Calculated properties

DFT-r2SCAN gives intermetallic Ta2NbPt in Fm-3m, No. 225 an electron-phonon coupling constant λ of 0.914 and an electrons' mean free path at 300 K of 2.223 nm. DFT-r2SCAN predicts that IrRuSi2 in Pmn21 has an electron-phonon coupling constant λ of 0.335 and an electrons' mean free path at 300 K of 6.537 nm. DFT-r2SCAN predicts that TiRhCu4 in F-43m has an electron-phonon coupling constant λ of 0.327 and an electrons' mean free path at 300 K of 4.218 nm. DFT-PBEsol predicts that Ti3VC2Ga2 in P3m1, No. 156 (remark: doubtful) has an electron-phonon coupling constant λ of 0.382. Experiment gives TaNb (alloy, Im-3m) an electron–phonon coupling constant of 0.708 (by McMillan's formula). DFT-r2SCAN predicts that TaNb in Fd-3m has an electron-phonon coupling constant λ of 1.202 and an electrons' mean free path at 300 K of 2.817 nm. DFT-r2SCAN predicts that intermetallic LaAg2Pt3 in Cmmm, No. 65 has an electron-phonon coupling constant λ of 0.307 and an electrons' mean free path at 300 K of 10.57 nm. DFT-r2SCAN predicts that intermetallic Mo7Ir in Pm-3, No. 200 has an electron-phonon coupling constant λ of 0.761 and an electrons' mean free path at 300 K of 3.259 nm. When Ta (Im-3m) is measured, the electron–phonon coupling constant is 0.69 (empirical, from tunnelling, Tc and specific heat). DFT-r2SCAN predicts that α-tantalum has an electron-phonon coupling constant λ of 1.016 and an electrons' mean free path at 300 K of 3.371 nm. DFT-r2SCAN predicts that palladium (+1.2% uniaxial strain along [110]) has an electron-phonon coupling constant λ of 0.392 and an electrons' mean free path at 300 K of 7.584 nm. DFT-r2SCAN gives intermetallic ZnScIrPt in F-43m, No. 216 an electron-phonon coupling constant λ of 0.131 and an electrons' mean free path at 300 K of 25.28 nm. DFT-r2SCAN predicts that Lu2CuAl3 in Cm has an electron-phonon coupling constant λ of 0.430 and an electrons' mean free path at 300 K of 5.207 nm. Experimentally, Ag (Fm-3m) has an electron–phonon coupling constant of 0.11 (tunnelling). DFT-r2SCAN predicts that Ag in Fm-3m has an electron-phonon coupling constant λ of 0.142 and an electrons' mean free path at 300 K of 49.33 nm. DFT-PBEsol gives B2 ZnZr (remark: doubtful) an electron-phonon coupling constant λ of 0.107 and an electrons' mean free path at 300 K of 16.09 nm. DFT-PBEsol gives intermetallic MgNiZn in Imma, No. 74 (on the lattice of MgIrZn) an electron-phonon coupling constant λ of 0.244 and an electrons' mean free path at 300 K of 12.17 nm. DFT-r2SCAN predicts that intermetallic Y2Ir2Cd in Immm, No. 71 has an electron-phonon coupling constant λ of 0.883 and an electrons' mean free path at 300 K of 6.775 nm. As measured, unstrained TaC (Fm-3m) has an electron–phonon coupling constant of 0.62. DFT-r2SCAN predicts that rocksalt tantalum carbide (+0.75% shear strain between [001] and [110]) (remark: doubtful) has an electron-phonon coupling constant λ of 0.982 and an electrons' mean free path at 300 K of 3.611 nm. DFT-r2SCAN gives the zirconium tungsten silicide ZrWSi in Fmmm, No. 69 an electron-phonon coupling constant λ of 0.628 and an electrons' mean free path at 300 K of 3.047 nm. DFT-r2SCAN predicts that Sc2ZnSb in Amm2 has an electron-phonon coupling constant λ of 0.318 and an electrons' mean free path at 300 K of 5.003 nm. DFT-PBEsol gives intermetallic CaLi2 in Fd-3m, No. 227 an electron-phonon coupling constant λ of 0.235 and an electrons' mean free path at 300 K of 11.51 nm. DFT-r2SCAN predicts that Ti3W5 in Im-3m has an electron-phonon coupling constant λ of 0.906 and an electrons' mean free path at 300 K of 3.254 nm. DFT-r2SCAN predicts that SrPd7 in Fm-3m (on the lattice of CaPd7) has an electron-phonon coupling constant λ of 0.280 and an electrons' mean free path at 300 K of 6.743 nm. DFT-r2SCAN gives Zr6AuAg in Pm-3 an electron-phonon coupling constant λ of 0.729 and an electrons' mean free path at 300 K of 2.619 nm. DFT-r2SCAN predicts that intermetallic PdZn7 in Fm-3m, No. 225 has an electron-phonon coupling constant λ of 0.323 and an electrons' mean free path at 300 K of 18.65 nm. DFT-PBEsol predicts that TiP-type zirconium monoarsenide (+5.4% shear strain between [11-20] and [0001]) has an electron-phonon coupling constant λ of 0.221 and an electrons' mean free path at 300 K of 8.837 nm. DFT-r2SCAN predicts that intermetallic MgPtPdAl in F-43m, No. 216 has an electron-phonon coupling constant λ of 0.410 and an electrons' mean free path at 300 K of 17.14 nm. DFT-r2SCAN gives nickel disilicide in Cmce, No. 64 an electron-phonon coupling constant λ of 0.297 and an electrons' mean free path at 300 K of 10.20 nm. DFT-r2SCAN gives Zr4C3N in Pm-3m, No. 221 an electron-phonon coupling constant λ of 0.371 and an electrons' mean free path at 300 K of 10.63 nm. DFT-PBEsol gives B2 ZnRh an electron-phonon coupling constant λ of 0.194 and an electrons' mean free path at 300 K of 16.33 nm. DFT-PBEsol predicts that ordered W0.5Mo0.5 in C2/m, No. 12 (on the lattice of TaMo) has an electron-phonon coupling constant λ of 0.362 and an electrons' mean free path at 300 K of 12.94 nm. DFT-PBEsol predicts that ordered WGe0.5Si1.5 in Amm2, No. 38 has an electron-phonon coupling constant λ of 0.111 and an electrons' mean free path at 300 K of 31.72 nm. DFT-r2SCAN predicts that intermetallic SrAuZn2Sn in Imm2, No. 44 has an electron-phonon coupling constant λ of 0.596 and an electrons' mean free path at 300 K of 5.989 nm. DFT-PBEsol predicts that BaNbO3 in Cmmm (on the lattice of SrNbO3) has an electron-phonon coupling constant λ of 0.187 and an electrons' mean free path at 300 K of 21.18 nm.